First-principles data

Ba2MnCrO6 (P4/mmm)
functional: DFT-r2SCAN
remark: not the ground state
calculated band gap: 0.0 eV

ordered Ge0.5Si0.5O2 (Cmmm, no. 65), +2.4% uniaxial strain along [001]
functional: GW (G0W0 from PBE)
calculated band gap: 5.2 eV

ordered CdSnSTe0.5Se0.5 (Pmm2, no. 25), on the lattice of Pb2Sn2S2TeSe
functional: DFT-HSE06
calculated band gap: 0.0 eV

KCuNbN2 (P-4m2), on the lattice of KCuVN2
functional: DFT-PBE
calculated band gap: 0.0 eV

ordered In0.2Sc0.8N (I4/m, no. 87)
functional: r²SCAN+D3(BJ)-ATM
calculated band gap: 1.3 eV

ordered Ga0.25Al0.75Sb (Amm2, no. 38)
functional: mBJ
calculated band gap: 1.1 eV

SnZrS4, sheet
functional: HSE06@PBE
calculated band gap: 1.2 eV

TaTiN2 (P-6, no. 174)
functional: DFT (LDA)
calculated band gap: 0.0 eV

SiAl (Cmmm), on the lattice of GeAl
functional: DFT-PBE
calculated band gap: 0.0 eV

ordered Mg0.5Zn0.5Te (P-4m2, no. 115)
functional: HSE06@PBE
calculated band gap: 2.4 eV

Cs2BiAsO4 (C2), on the lattice of Cs2BiSbO4
functional: DFT-HSE06
calculated band gap: 3.3 eV

ordered Hf0.25Zr0.5Ti0.25O2 (Cm, no. 8)
functional: RPBE
calculated band gap: 2.9 eV

B1 lead(II) selenide, -2% uniaxial strain along [111]
functional: DFT-PBE
calculated band gap: 0.3 eV
experiment: unstrained PbSe (Fm-3m): band gap = 0.26 eV (295 K, optical absorption edge)

Cu2Al3 (P-3m1, no. 164), on the lattice of Pd2Al3
functional: vdW-DF-cx
calculated band gap: 0.0 eV

LiScBi2O7 (C2)
functional: DFT (LDA)
calculated band gap: 0.7 eV

TlGaPAs (R3m, no. 160)
functional: DFT-PBEsol
calculated band gap: 0.0 eV

NaFeO2 (C2/m)
functional: PW91+U
calculated band gap: 1.8 eV

K2InBO4 (F-43m)
functional: MS2
calculated band gap: 2.3 eV

GaAl2As3 (P3m1, no. 156)
functional: DFT-PBEsol
calculated band gap: 1.1 eV

MoWSSe3 (P3m1), +3% uniaxial strain along [0001]
functional: LDA (VWN)
calculated band gap: 0.9 eV

Hf2ZrSi3N8 (P1, no. 1), +1% biaxial strain in the (010) plane
functional: DFT-PBEsol
calculated band gap: 2.6 eV

Na2AgI3 (P-3m1, no. 164)
functional: HSE06@PBE
calculated band gap: 3.6 eV

ZnO (zinc(II) oxide) (F-43m, no. 216), +1.6% uniaxial strain along [111], other dimensions held
functional: HSE06@PBE
calculated band gap: 2.3 eV
experiment: unstrained ZnO (zinc blende, F-43m): band gap = 3.27 eV

Li3La (Fm-3m, no. 225)
functional: DFT-r2SCAN
calculated band gap: 0.0 eV